First-principles data

ordered W₀.₂₅Mo₀.₇₅S₁.₅Se₀.₅ in P3m1, (0001) in-plane biaxial strain of +1.5% by GFN1-xTB (tight binding) (remark: doubtful: it relaxed to a cell whose proportions differ from the given one's by over 8%) → volume per atom 18.5 Å³ per atom
ordered K₀.₇₅Na₀.₂₅Hg₂ in P3m1 by PET-OMat-S (machine-learned potential) → volume per atom 31.3 Å³ per atom
PbRuO3 in Pm-3m by PBEsol → volume per atom 12.1 Å³ per atom
B1 cadmium telluride by PET-OMAD-S (machine-learned potential) → volume per atom 26.9 Å³ per atom [experimental value: CdTe (F-43m): volume 34.01 Å³/atom (diffraction)]
SnCO4 in P4/nbm by PBE → volume per atom 8.8 Å³ per atom
FeNiCl4 in C2/m, -0.8% uniaxial strain along [010] by rev-vdW-DF2 → volume per atom 20.0 Å³ per atom
ordered AlSb₀.₅As₀.₅ in Pmn2₁ by LDA → volume per atom 25.5 Å³ per atom
Li₂CdSnSi₂ in R3m by PBE → volume per atom 20.8 Å³ per atom